First-principles data

compound	symmetry	case	method	remark	ionization energy [eV]	lab value
Bi2O3(001) surface	P-42_1c, #114	d_slab = 11.1 Å	r2SCAN+rVV10	-	6.83	-
Ga2AlP2As(100) surface	I-4m2, #119	d_slab = 5.9 Å	HSE06@PBE	-	5.70	-
monoclinic AlGaO3(100) surface	C2/m, #12	d_slab = 5.2 Å	PBE	-	6.72	-
Sn2S3Se	Imm2	(110) surface, 15.7 Å film	LAK	-	6.11	-
wurtzite SiGe(11-20) surface	-	H-terminated 9.8 Å slab	RPBE	-	4.53	-
Hg(001) surface	Im-3m, #229	d_slab = 7.6 Å	r2SCAN+D3(BJ)	-	5.39	-
MgZnI4	P2/m	sheet, 1 layer	LDA	-	6.42	-
diamond cubic Si	Fd-3m	(111) surface, 9.4 Å film, hydrogen-capped	HSE06@PBE	-	5.16	-
KLaTi2O6(100) surface	I-42m, #121	d_slab = 8.2 Å	PBE	-	6.06	-
monoclinic LiYO2	P21/c	(010) surface, 12.2 Å film	PBE	-	4.58	-
anti-CdCl2-type Cs2O	R-3m	(11-20) surface, 4.1 Å film	HSEsol	-	2.59	-
GeBiSbTe4	R3m, #160	freestanding sheet, 1 ML	LDA	doubtful	4.80	-
AgCoO2(11-20) surface	R-3m, #166	d_slab = 5.7 Å	PBEsol	-	4.47	-
Mg4S2SeTe	P3m1	(11-20) surface, 6.3 Å film	PBEsol	-	5.74	-
YCN(010) surface	C2/m, #12	d_slab = 9.3 Å	HSE06	-	3.26	-
In3Ga3Se2Te4	Cm, #8	freestanding sheet, 2 monolayers	LDA	doubtful	5.21	-
AlN(001) surface	Fm-3m, #225	d_slab = 18.2 Å	LDA	-	5.01	AlN (P63mc): ionisation energy 9.5 eV (air-exposed epitaxial film, unchanged after sputter and anneal, synchrotron ARUPS)
B2CSe	-	freestanding sheet	revTPSS	doubtful	3.87	-
Rb4HCl3	P4/mmm	(110) surface, 6.5 Å film	PBE+D3(BJ)	-	3.98	-
AgInSe2	P4/nmm	(100) surface, 7.9 Å film	r2SCAN	-	4.85	-
2H-WS2	-	freestanding sheet, 1 ML	LDA	-	6.05	WS2 (R3m): ionisation energy 5.74 eV (film, 1 layer)
GeSiO4(100) surface	Cmmm, #65	d_slab = 12.3 Å	HSE06@PBE	-	9.45	-
ScGaO3(001) surface	Pnma, #62	d_slab = 5.0 Å	r2SCAN	-	6.78	-
Li3AgPCl(11-20) surface	R3m, #160	d_slab = 7.1 Å	WC	-	4.41	-
cubic ZnTe(110) surface	-	d_slab = 10.6 Å	LDA	-	5.27	ionisation energy 5.75 eV ((110) face)
α-cristobalite SiO2(001) surface	P4_12_12, #92	d_slab = 8.8 Å	MS2	-	8.24	SiO2 (amorphous): ionisation energy 9.4 eV
GaP	-	(10-10)-oriented slab, ca. 10 Å thick, outermost phosphorus exchanged for nitrogen	PBEsol	-	5.03	-
Al4BiAs2Sb	R3m	(11-20) surface, 4.3 Å film	PBE	-	5.21	-
3R-MoS2	R3m, #160	freestanding sheet, 3 monolayers	rVV10	doubtful	5.44	MoS2 (2H monolayer, P63/mmc): ionisation energy 6.02 eV (monolayer, UPS)
3C-SiC	F-43m	(110) surface, 6.2 Å film, hydrogen-capped	HSE06+D3(BJ)	-	5.82	-
In2GaSb3Te9	-	freestanding sheet	LDA	doubtful	5.21	-
Mg2SSe(11-20) surface	P3m1, #156	d_slab = 8.3 Å	HSE06@PBE	-	7.05	-